{"compound": "W", "space_group": "I4/mmm", "method": "PBEsol", "atomic volume [Å^3/atom]": 16.1, "experimental value": "W (Im-3m): volume = 15.85 Å³/atom (diffraction)"}
{"compound": "ScNi₂Se₃F", "space_group": "P6̄m2", "method": "PBEsol", "formation enthalpy [eV per atom]": -1.15}
{"compound": "WMoAl10", "space_group": "P312", "method": "EAM (force field)", "atomic volume [Å^3/atom]": 17.0}
{"compound": "Ba3C", "space_group": "P63/mcm", "system": "-0.5% biaxial strain in the (0001) plane", "method": "PBE", "atomic volume [Å^3/atom]": 47.8}
{"compound": "Zn₆Se₅Te", "space_group": "P3m1", "method": "PET-OMat-S (machine-learned potential)", "K0 [GPa]": 53}
{"compound": "MgZnO₂", "space_group": "Cmmm", "system": "+0.8% biaxial strain parallel to (001)", "method": "PET-OMAD-S (machine-learned potential)", "remark": "without LO-TO splitting", "highest-frequency Γ mode without LO–TO splitting [cm⁻¹]": 575}
{"compound": "Al4Te2SeS", "space_group": "Pm", "method": "MACE-MPA-0 (machine-learned potential)", "formation enthalpy [eV per atom]": -0.50}
{"compound": "FeMn₃Zn₄", "space_group": "P4/mmm", "system": "+2% biaxial strain parallel to (001)", "method": "PBE+rVV10L", "mean density of states in a window of roughly ±0.2 eV centred on EF [states/eV per atom]": 0.610, "spin polarization around the Fermi energy [%]": -40.71, "largest local spin magnetic moment μ_spin [μB]": 2.891}
{"compound": "TiVO₄", "space_group": "I4̄m2", "system": "(110)-plane biaxial strain: +2%, cell clamped out of plane", "method": "PBEsol", "mean density of states in a window of roughly ±0.2 eV centred on EF [states/eV per atom]": 0.550, "spin polarization around the Fermi energy [%]": 92.95, "largest local spin magnetic moment μ_spin [μB]": 0.774, "ΔE vs. the undeformed cell [meV atom⁻¹]": 9.992, "avg. in-plane stress (+ = tension) [GPa]": 7.184}
{"compound": "Al₄ZrC₄", "space_group": "P3̄m1", "method": "r²SCAN", "atomic volume [Å^3/atom]": 11.8}
{"compound": "CdHgSTe", "space_group": "P3m1", "system": "(0001)-plane biaxial strain: +1.6%, cell clamped out of plane", "method": "PET-OMat-S+D3(BJ) (machine-learned potential)", "ΔE vs. the undeformed cell [meV atom⁻¹]": 4.612, "avg. in-plane stress (+ = tension) [GPa]": 1.458}
{"compound": "MgGeO₂", "space_group": "P4mm", "system": "external pressure of 6 GPa", "method": "GLLB-SC", "electron band mass [mₑ]": 0.51}
{"compound": "rock-salt TaC", "space_group": "Fm3̄m", "method": "PBEsol", "atomic volume [Å^3/atom]": 11.0, "experimental value": "volume = 11.04 Å³/atom (diffraction)"}
{"compound": "Ir2NiSi6", "space_group": "I4/mmm", "method": "PET-OMat-S (machine-learned potential)", "stiffness matrix element C44 [GPa]": 45.76}
{"compound": "BAlN₂", "space_group": "P4̄m2", "method": "rSCAN", "atomic volume [Å^3/atom]": 8.0}
{"compound": "Ce₂ZrO₆", "space_group": "P3̄m1", "method": "PBE", "remark": "doubtful", "electron band mass [mₑ]": 3.36}
{"compound": "ScYGaN₃", "space_group": "Cm", "method": "PBE0", "theoretical direct band gap [eV]": 3.519}
{"compound": "SrCaCo₂O₅", "space_group": "Pmmm", "system": "-2.4% biaxial strain parallel to (001)", "method": "PBEsol", "magnetic moment per atom [μB/atom]": 0.55}
{"compound": "Si₃GeO₈", "space_group": "C2", "system": "shear strain of +3.38% between the [010] and [001] directions", "method": "PBEsol", "avg. NN distance rNN [Å]": 1.632, "shortest Si–neighbor distance in the first coordination shell [Å]": 1.616, "longest Si–X distance (X = first-shell neighbor) [Å]": 1.634}
{"compound": "olivine LiFePO₄", "system": "+0.5% uniaxial strain parallel to [100]", "method": "BLYP", "remark": "not the ground state", "theoretical band gap Eg [eV]": 0.22}
{"compound": "ZnCd₅Te₆", "space_group": "P31m", "system": "-2% biaxial strain parallel to (0001)", "method": "PBEsol+D3", "theoretical direct band gap [eV]": 0.620}
{"compound": "CuSn₄", "space_group": "Ccce", "method": "PBE", "atomic volume [Å^3/atom]": 24.5}
{"compound": "CdSn2ZnO4", "space_group": "Imm2", "method": "LDA", "formation enthalpy [eV per atom]": -1.17}
{"compound": "SrTiO₃", "space_group": "P4mm", "method": "rev-vdW-DF2", "atomic volume [Å^3/atom]": 12.0, "experimental value": "SrTiO3 (Pm-3m): volume = 11.91 Å³/atom (diffraction)"}
{"compound": "RuO₂", "space_group": "P4₂/mnm", "method": "PBE", "lowest optical phonon frequency at Γ (imaginary shown as negative) [cm⁻¹]": 183.1}
{"compound": "In5GaAsP2Sb3", "space_group": "Pm", "system": "+3.6% shear strain between [010] and [001]", "method": "MACE-MPA-0+D3(BJ) (machine-learned potential)", "ΔE vs. the undeformed cell [meV atom⁻¹]": 2.150, "shear stress component [GPa]": 0.646}
{"compound": "wurtzite InAs", "space_group": "P63mc", "method": "GFN1-xTB (tight binding)", "atomic volume [Å^3/atom]": 28.1, "experimental value": "InAs (F-43m): volume = 27.79 Å³/atom (diffraction)"}
{"compound": "rock-salt NbN", "method": "PBE", "atomic volume [Å^3/atom]": 10.9, "experimental value": "volume = 10.57 Å³/atom (diffraction)"}
{"compound": "C15 ZrV₂", "system": "+1.2% biaxial strain parallel to (001)", "method": "r²SCAN", "mass per unit volume [g/cc]": 6.493, "avg. NN distance rNN [Å]": 2.719, "shortest Zr–neighbor distance in the first coordination shell [Å]": 2.994, "longest Zr–X distance (X = first-shell neighbor) [Å]": 3.178, "relative change in the (001) interplanar spacing [%]": -2.099, "experimental value": "unstrained ZrV2 (Fd-3m): density = 6.4 g/cm³"}
{"compound": "AuAg₉In₂", "space_group": "Cmmm", "method": "PET-OMAD-S (machine-learned potential)", "lowest optical phonon frequency at Γ (imaginary shown as negative) [cm⁻¹]": 45.22}
{"compound": "GeWO₅", "space_group": "Pmm2", "method": "PBE", "remark": "doubtful: it includes the strain energy of another functional's geometry", "formation enthalpy [eV per atom]": -1.71}
{"compound": "NbW₄", "space_group": "R3̄m", "method": "SCAN", "mean density of states in a window of roughly ±0.2 eV centred on EF [states/eV per atom]": 0.381}